Calculated properties

Within LDA, tetragonal AgCd$_2$InS$_4$ (I$\bar{4}$2m, #121) (-1.5% (001) biaxial strain) (remark: without LO-TO splitting) is found to have a top zone-centre optical mode of 321 cm⁻¹. Within r2SCAN+D3(BJ), monoclinic AuNO$_2$F$_6$ (P2/m, #10) (at p = 1 GPa) (remark: without LO-TO splitting) is found to have a top zone-centre optical mode of 2446 cm⁻¹. RbBrF2 (R-3m) (-0.75% biaxial strain in the (0001) plane) was studied in r2SCAN+D3(BJ) (remark: without LO-TO splitting), where its top zone-centre optical mode equals 460 cm⁻¹. orthorhombic Al$_4$NAs$_3$ (Amm2, #38) (+2% (010) biaxial strain) was studied in PBEsol (remark: without LO-TO splitting), where its top zone-centre optical mode equals 547 cm⁻¹. orthorhombic ScSn (Cmcm, #63) was studied in HSE06 (remark: without LO-TO splitting), where its top zone-centre optical mode equals 233 cm⁻¹. Within HSE06, monoclinic CsLiCdO$_2$ (C2/m, #12) (remark: without LO-TO splitting) is found to have a top zone-centre optical mode of 502 cm⁻¹. monoclinic ordered Ge$_{0.125}$Si$_{0.875}$ (Cm, #8) (biaxially strained by -2.4% in the (001) plane, cell otherwise fixed) was studied in PBEsol (remark: without LO-TO splitting), where its top zone-centre optical mode equals 529 cm⁻¹. Within r2SCAN, Ti2Bi (I4/mmm) (+2% biaxial strain in the (100) plane) (remark: without LO-TO splitting) is found to have a top zone-centre optical mode of 275 cm⁻¹. rhombohedral CoPt$_3$Al$_4$ (R3, #146) was studied in EAM (force field) (remark: without LO-TO splitting), where its top zone-centre optical mode equals 324 cm⁻¹. tetragonal Mg$_3$Y$_2$La (P4/mmm, #123) was studied in PBEsol (remark: without LO-TO splitting), where its top zone-centre optical mode equals 224 cm⁻¹. LaNbO4 (I41/a) (-0.8% biaxial strain in the (001) plane) was studied in PBEsol (remark: without LO-TO splitting), where its top zone-centre optical mode equals 797 cm⁻¹. When LaNbO4 (C2/c) is measured, the highest zone-centre phonon is 803 cm⁻¹ (at room temperature, by Raman spectroscopy, on a polycrystal). Within r2SCAN+D3(BJ), tetragonal Ca$_2$SrTi$_2$O$_7$ (I4/mmm, #139) (remark: without LO-TO splitting) is found to have a top zone-centre optical mode of 720 cm⁻¹.